Computed values

Compound, Space group, System, Functional, Remark, Result, experimental value
Tl3Sc(AsO4)4, #12, -, r²SCAN+rVV10, -, V/N 13.5 Å3/atom, -
Co2ZnGe2, #164, -, r2SCAN, -, calculated bandgap energy 0.00 eV, -
GdHg15Be4AsSe19, P1, -, r²SCAN+rVV10, the magnetic order is undecided, largest atomic magnetic moment 6.99 μ_B; μ_0M_s 0.08 T; FM stabilisation energy against the most favourable competing order -3 meV per magnetic atom, -
Tl3InO6, R3, -, HSE06, -, "calculated smallest direct band-gap energy Eg,dir 0.65 eV; calculated band gap including spin-orbit coupling 0.61 eV; density ρ 9.94 g cm⁻³; decomposition energy ΔEd (compound minus competing phases) 31 meV/atom", -
ScB2, I41/amd, (211) surface, r2SCAN, -, specific surface energy 2.60 J m-2, -
InGaAs2, I-42d, -, HSE06, -, calculated bandgap energy 0.77 eV, "Ga0.5In0.5As (alloy): band gap 0.8 eV (polycrystal, 100 K, direct, n = 5e16 to 2.5e18 cm-3, photoconductivity)"
Cs2Rh3Se4, Fmmm, -, r2SCAN, -, formation energy -0.77 eV per atom, -
Ba2CdZrO5, #46, -, r2SCAN, -, bulk modulus B 104 GPa, -
cubic perovskite rubidium magnesium fluoride, -, -, r2SCAN, -, density ρ 4.14 g cm⁻³; decomposition energy ΔEd (compound minus competing phases) -16 meV/atom; cohesive energy 4.56 eV per atom, -
CaMgMo6S8, #1, neutral S-site vacancy (V_S), r²SCAN+rVV10, -, net moment change per monovacancy (ΔM_vac) 0.00 μ_B, -
bismuth monoselenide, #63, -, r²SCAN+D4, -, density ρ 8.63 g cm⁻³; decomposition energy ΔEd (compound minus competing phases) 177 meV/atom; DOS(EF) 0.46 per eV per atom, BiSe (P-3m1): density 7.98 g/cm³
Cu3ScO6, #65, -, r²SCAN+U+rVV10, -, formation energy -1.36 eV per atom, -
Cs2CuTaSe4, #13, -, r²SCAN+rVV10, -, bulk modulus B 18 GPa, -
Cd2ZnSe3, #62, -, HSE06, -, calculated bandgap energy 1.90 eV, "Cd2ZnSe3 (alloy, P63mc): band gap 1.99 eV (295 K, photoluminescence)"
YAsS, Cmce, elements: metals, r²SCAN+rVV10, -, formation energy of the most stable exchange antisite pair 5.07 eV, -
CaLaSi2Te6, R3, -, r²SCAN+rVV10, the magnetic order is undecided, largest atomic magnetic moment 0.05 μ_B; μ_0M_s 0.03 T; absolute DOS spin polarization at EF 18 %, -
HgZn2Si3As6, Fdd2, (010) surface, r2SCAN, -, specific surface energy 0.67 J m-2, -
TaMoC, P3m1, no spin, r2SCAN, -, calculated bandgap energy 0.00 eV, -
Cd3BeS4, #121, -, HSE06, -, "calculated smallest direct band-gap energy Eg,dir 2.71 eV; calculated band gap including spin-orbit coupling 2.68 eV", -
La4ThO5Te3, #129, -, r2SCAN, -, formation energy -3.21 eV per atom, -
Ta4Ir5Ga, C2/m, -, r2SCAN, -, density ρ 18.75 g cm⁻³; cohesive energy 7.63 eV per atom; DOS(EF) 0.553 per eV per atom, -
GaPaO4, P2/c, neutral O vacancy, r2SCAN, -, net moment change per monovacancy (ΔM_vac) 0.00 μ_B, -
Si3O3(PO4)2, #2, (010) surface plane, r²SCAN+rVV10, -, specific surface energy 0.58 J m-2, -
V3C, #63, dilute O dopant, r2SCAN, -, solution energy of O on the C site -3.35 eV; heat of solution of oxygen on the carbon sublattice at the solubility limit 1.56 eV; misfit volume of substitutional oxygen on the carbon sublattice 1.7 Å³, -
beta-HfB2O5, -, interstitial Ar atom (Ar_i), "r²SCAN, against HSE06's band edges", -, donor level below the CBM 4.67 eV; deepest defect level measured from the nearest band edge 1.61 eV, -
Ba2Ca3Si2N6, C2/m, -, r2SCAN, -, magnetization M 0.00 μB/atom, -
CaAg9Au17, #44, -, r2SCAN, -, V/N 17.7 Å3/atom, -
Li3BiW4O16, #13, -, r²SCAN+U, -, V/N 11.5 Å3/atom, -
Na4Ag2MnCl8, #139, "neutral Ag-site vacancy (V_Ag), Ag-rich conditions", r²SCAN+rVV10, -, ΔEf 0.52 eV, -
geikielite (magnesium titanate), -, -, HSE06+D3, -, "calculated smallest direct band-gap energy Eg,dir 5.44 eV; density ρ 4.03 g cm⁻³; decomposition energy ΔEd (compound minus competing phases) -32 meV/atom", "band gap 3.7 eV (geikielite), density 3.85 g/cm³"
Hf4GaSn2N2, #187, (0001) surface plane, r2SCAN, -, workfunction 4.98 eV, -
KLiMgTe2, #119, "(001) surface plane, against: InP", r²SCAN+rVV10, -, ionisation potential from a semi-local functional 3.52 eV; electron affinity χ from a semilocal functional 0.71 eV, -